Computed values

## Y4AlGaSn4 (Pmmn, orthorhombic), 2 + 2 superlattice
PBEsol results
formation enthalpy: -0.66 eV atom⁻¹

## Sc2VPO8 (P2/c), 2 + 2 superlattice
r2SCAN results
directionally averaged hole effective mass (harmonic mean): 3.156 mₑ

## VMoWSi3C6 (P3m1, trigonal), 1 + 1 superlattice
PBEsol results
formation enthalpy: 0.19 eV atom⁻¹

## φ-AgIn2
vdW-DF3-opt1 results
V/N: 22.2 Å³/atom
lab value: volume = 22.17 Å³/atom (diffraction)